{"compound": "Hf₂SiGe", "space_group": "P4/mmm, #123", "method": "r2SCAN", "compression modulus [GPa]": 124}
{"compound": "BaNb₂O₆ (barium metaniobate)", "space_group": "Pbam, #55", "method": "SevenNet-0 (machine-learned potential)", "compression modulus [GPa]": 103}
{"compound": "trirutile-type magnesium tantalate", "system": "point defect Zr_Ta, 1 out of 8", "method": "HSE06", "computed maximum bandgap in the neighbourhood of the Fermi energy [eV]": 4.348, "computed energy of the lowest unoccupied state relative to the highest occupied state [eV]": 0.000, "experiment": "undoped MgTa2O6 (P42/mnm): band gap 4.28 eV (absorption edge in optical transmission)"}
{"compound": "cesium potassium bromide CsK₂Br₃", "space_group": "Immm, #71", "system": "(010) facet, d_slab = 10.3 Å", "method": "HISS", "ionization potential (IP) [eV]": 7.01}
{"compound": "intermetallic RhPdCuIn", "space_group": "F4̄3m, #216", "system": "neutral point defect Rh_Cu, supercell of 32 atoms", "method": "PBEsol", "average DOS within approximately ±0.4 eV of the Fermi level [states/eV per atom]": 0.560}
{"compound": "intermetallic Ta₃W", "system": "slab model of the (110) surface, roughly 9 angstroms thick", "method": "r2SCAN", "vacuum work function [eV]": 4.87}
{"compound": "(110) intermetallic Sc₃Au₂Cu surface", "space_group": "P4/mmm, #123", "system": "d_slab = 9.4 Å", "method": "r2SCAN", "vacuum work function [eV]": 3.65}
{"compound": "rhombohedral bismuth", "system": "point defect Ta_Bi, 1 out of 32", "method": "r2SCAN+SOC", "remark": "doubtful", "average DOS within approximately ±0.4 eV of the Fermi level [states/eV per atom]": 0.332}